BeTlAlSe₄ (I4̄, tetragonal) by PET-OMAD-S (machine-learned potential) → volume 24.2 Å^3/atom
HgSn₃Te₃Se (Amm2, orthorhombic) by DFT (PBEsol) → volume 29.5 Å^3/atom
GaAlAsSb (Pmm2, orthorhombic), P = 4.5 GPa by PBEsol+D3 → volume 24.2 Å^3/atom
Bi₄Se₄I₃Cl (Cm, monoclinic) by rVV10 → volume 34.4 Å^3/atom
Mo₄S₇Te (R3m, rhombohedral) by vdW-DF3-opt1 → volume 18.7 Å^3/atom
AgAl (Cmcm, orthorhombic) by HISS+SOC → volume 17.0 Å^3/atom; vs lab value: AgAl (R-3m): volume = 17.18 Å³/atom (diffraction)
B3 BeSe, +1.2% isotropic strain within the (111) plane by AM05 → volume 17.3 Å^3/atom
Sn2GeSi2 (R-3m), -1.6% biaxial strain in the (0001) plane by PET-MAD-S 1.6 (machine-learned potential) → volume 25.6 Å^3/atom
Li₂Nb₂Se₃S (P3m1, trigonal) by HSE06 hybrid DFT → volume 17.3 Å^3/atom
CrCo₃ (Pm3̄m, cubic) by OFR2 → volume 10.1 Å^3/atom
Ca₄S₃Se (P4/mmm, tetragonal), P = 1 GPa by r2SCAN+SOC → volume 23.5 Å^3/atom
MoWSe6 (C2/m) by r2SCAN+rVV10+SOC → volume 21.9 Å^3/atom
Na₂PdS₂ (Cmc2₁, orthorhombic) by SevenNet-l3i5 (machine-learned potential) → volume 20.7 Å^3/atom
SbInSe₃ (P2₁/m, monoclinic) by DFT (PBEsol) → volume 26.7 Å^3/atom
Sn₂Si₃C₃ (Pm, monoclinic), +1% isotropic strain within the (100) plane by DFT (PBEsol) → volume 15.1 Å^3/atom
TaV₂C₂ (R3̄m, rhombohedral) by TPSS → volume 11.1 Å^3/atom
Ga₄AlAs₅ (Imm2, orthorhombic) by GFN1-xTB (tight binding) → volume 23.6 Å^3/atom
Hf2TiPt9 (P-3m1), -2.25% biaxial strain in the (0001) plane by PET-OMAD-S (machine-learned potential) → volume 15.0 Å^3/atom
HgZn₃Te₄ (Cm, monoclinic) by HSE06 hybrid DFT → volume 30.5 Å^3/atom
Ba2Zn2SiGe (P-6m2) by HSE06 hybrid DFT → volume 27.6 Å^3/atom
magnesite (MgCO3) (R-3c) by r2SCAN meta-GGA → volume 9.2 Å^3/atom; vs lab value: volume = 9.29 Å³/atom (diffraction)
Mg₂CdZnTe₄ (P4̄m2, tetragonal), P = 1.5 GPa by rMS-RPBEl → volume 32.4 Å^3/atom
Nb₂BC (Amm2, orthorhombic) by DFT (PBEsol) → volume 10.7 Å^3/atom
Hf₂Pt₂TlSb (I4̄2d, tetragonal) by r2SCAN meta-GGA → volume 21.5 Å^3/atom